When In2O3 (R-3c) is measured, the highest zone-centre phonon is 590 cm⁻¹ (the highest Raman-active mode, of Eg symmetry, at room temperature, by Raman scattering, on a powder). Calculations on corundum-type indium oxide (+0.75% isotropic strain within the (11-20) plane) with r2SCAN meta-GGA (remark: without LO-TO splitting) yield an ω_max(Γ) of 604 cm^-1.
Calculations on Ca2CdNi2 in Immm with HSE06 hybrid DFT (remark: without LO-TO splitting) yield an ω_max(Γ) of 201 cm^-1.
Calculations on KTl2NbSe4 in I-42m, No. 121 with r2SCAN meta-GGA (remark: without LO-TO splitting) yield an ω_max(Γ) of 312 cm^-1.
Calculations on Pd5InGe in P4/mmm, No. 123 with MACE-MPA-0 (machine-learned potential) (remark: without LO-TO splitting) yield an ω_max(Γ) of 222 cm^-1.